DFT results

Within DFT-PBE, trigonal ordered Mg0.5Zn0.5Se (P3m1) is found to have an atomic volume of 25 Å³ per atom.
Within DFT-r2SCAN, fcc gold is found to have a mean density of states in a window of roughly ±0.2 eV centred on EF of 0.271 states/eV per atom, a Fermi velocity averaged over the Fermi surface of 14.22 10⁵ m/s, a GH of 18.77 GPa, a polycrystalline Young's modulus (Hill) of 54.12 GPa, an elastic stiffness coefficient c11 of 170.0 GPa and an elastic stiffness coefficient c12 of 147.7 GPa. Measurements on it find a shear modulus of 27 GPa (fcc), a Young's modulus of 80 GPa (fcc, 298 K), a C11 of 186 GPa (fcc, single crystal, 298 K) and a C12 of 166 GPa (single crystal).
Within PBE+D3(BJ), rhombohedral HgSnMg2O4 (R3m) is found to have an atomic volume of 15 Å³ per atom.
B2 RuAl (Pm-3m) was studied in DFT-PBE, where its mean density of states in a window of roughly ±0.2 eV centred on EF equals 0.799 states/eV per atom, its Fermi velocity averaged over the Fermi surface equals 5.531 10⁵ m/s, its GH equals 108.3 GPa, its polycrystalline Young's modulus (Hill) equals 275.9 GPa, its elastic stiffness coefficient c11 equals 316.2 GPa and its elastic stiffness coefficient c12 equals 146.4 GPa. Measurements on RuAl (Pm-3m) find a shear modulus of 106 GPa (polycrystal, experimental column of Table 8) and a Young's modulus of 267 GPa (B2).
Ba3MgNb2O9 (P-3m1) (-3.6% uniaxial strain along [0001], other dimensions held) was studied in DFT-r2SCAN, where its hole effective mass (harmonic mean over directions) equals 1.326 m0, its E(ε) − E(0) equals 17.56 meV atom⁻¹ and its longitudinal stress in uniaxial tension (+) or compression (−) equals -11.34 GPa.
Within MACE-MPA-0 (machine-learned potential), monoclinic OsMoSe2Te2 (P2/m) (remark: without LO-TO splitting) is found to have a maximum zone-center phonon frequency (no LO-TO splitting) of 197 cm^-1.
Within DFT-PBEsol, trigonal NaCs2Br3 (P-3m1) (cell parameters taken from Cs2NaCl3) (remark: without LO-TO splitting) is found to have a maximum zone-center phonon frequency (no LO-TO splitting) of 173 cm^-1.
trigonal WNbSe3Te (P3m1) ((0001) biaxial strain, ε = -3%) was studied in DFT (LDA), where its mean density of states in a window of roughly ±0.2 eV centred on EF equals 0.901 states/eV per atom.
Within PBE+D3(BJ), orthorhombic ordered Ge0.5Si0.5O2 (Cmmm) ((001) biaxial strain, ε = -2%) is found to have an E(ε) − E(0) of 10.93 meV atom⁻¹ and a mean biaxial stress (tension positive) of -9.936 GPa.
Within DFT-PBEsol, a two-dimensional (2D) nanosheet of MoSTe is found to have a theoretical lowest direct bandgap of 1.531 eV.
Within DFT-PBE, monoclinic Ge3Si2C7 (Cm) ((100) biaxial strain, ε = +2.4%) is found to have an atomic volume of 12 Å³ per atom.
Within DFT-PBEsol, cubic TaRuBa2O6 (Fm-3m) (uniaxial strain ε = +1% along [001]) is found to have a net spin moment of 0.1 μB per atom.